AlSc2N3 (R3) | SevenNet-l3i5 (machine-learned potential) | bulk modulus 154 GPa
face-centered cubic nickel | GGA-PBEsol (remark: doubtful) | bulk modulus 225 GPa; vs experiment: bulk modulus = 186 GPa (fcc)
SiGe (Cm) | GFN1-xTB (tight binding) | bulk modulus 78 GPa
magnesium germanium nitride (P3m1) | GGA-PBEsol | bulk modulus 140 GPa
TiSi2TaC4 (P3m1) | PET-OMAD-S (machine-learned potential) | bulk modulus 190 GPa
TiMoN2 (R-3m) | MACE-MPA-0 (machine-learned potential) | bulk modulus 278 GPa
Al5Ag3 (P4/mmm) | EAM (force field) | bulk modulus 101 GPa
rock-salt barium monosulfide | GGA-PBE | bulk modulus 42 GPa; vs experiment: bulk modulus = 55.6 GPa
CoPdB2 (Pmn21) | PET-OMat-S (machine-learned potential) | bulk modulus 238 GPa
niobium monoarsenide (I41md) | r²SCAN | bulk modulus 171 GPa; vs experiment: bulk modulus = 179.6 GPa (tetragonal, powder, 300 K, high-pressure XRD)
Al2PAs (R-3m) | SevenNet-l3i5 (machine-learned potential) | bulk modulus 90 GPa
Ag2InGaTe4 (I-4) | PET-MAD-S 1.6+D3(BJ) (machine-learned potential) | bulk modulus 45 GPa
L12 Pt3Pd | PET-OMat-S (machine-learned potential) | bulk modulus 225 GPa
Fe4NiMgO8 (F-43m) | rigid-ion Morse (force field) | bulk modulus 186 GPa
W (Im-3m) | GGA-PBE | bulk modulus 306 GPa; vs experiment: bulk modulus = 310.6 GPa (single crystal, 298 K, ultrasonic pulse superposition)
fcc aluminium | TPSS | bulk modulus 87 GPa; vs experiment: bulk modulus = 76 GPa (polycrystal, average value)
rutile tin(IV) oxide (P42/mnm) | GGA-PBE | bulk modulus 173 GPa; vs experiment: bulk modulus = 205 GPa
InScY6N8 (C2/m) | PET-OMat-S (machine-learned potential) | bulk modulus 157 GPa
spinel dicobalt titanate (Fd-3m) | GGA-PBEsol | bulk modulus 201 GPa; vs experiment: Co2TiO4 (alloy, Fd-3m): bulk modulus = 175.5 GPa (295 K, synchrotron X-ray diffraction in a diamond cell with neon)
WTa2C3 (I4/mmm) | PET-OMat-S (machine-learned potential) | bulk modulus 325 GPa
Fe2CoNi5 (Pmmm) | SevenNet-0 (machine-learned potential) | bulk modulus 168 GPa
MgBaRb2P2O8 (P-3m1) | GGA-PBEsol | bulk modulus 78 GPa
Ta3HfSi4 (Pm) | PET-MAD-S 1.6 (machine-learned potential) | bulk modulus 189 GPa
CrCdSeTe (R3m) | PET-OMat-S (machine-learned potential) | bulk modulus 41 GPa
h-scandium(III) nitride | MACE-MPA-0 (machine-learned potential) | bulk modulus 168 GPa; vs experiment: ScN (Fm-3m): bulk modulus = 221 GPa (powder, synchrotron XRD in a diamond anvil cell to 53.9 GPa)
AlRu2W (Fm-3m) | r²SCAN+rVV10 | bulk modulus 283 GPa
L12 NiFe3 (Pm-3m) | GGA-PBEsol (remark: doubtful) | bulk modulus 180 GPa
B1 silver monobromide | GGA-PBEsol | bulk modulus 52 GPa; vs experiment: bulk modulus = 40.6 GPa
MgCdSn2O6 (R3) | GGA-PBE | bulk modulus 132 GPa
BeHg2STe2 (Imm2) | SevenNet-0 (machine-learned potential) (remark: doubtful: it relaxed to a cell whose proportions differ from the given one's by over 8%) | bulk modulus 44 GPa
LiSbO2 (R-3m) | SevenNet-l3i5+D3(BJ) (machine-learned potential) | bulk modulus 81 GPa
Sn6SSe2Te3 (C2/m) | PET-OMAD-S (machine-learned potential) | bulk modulus 48 GPa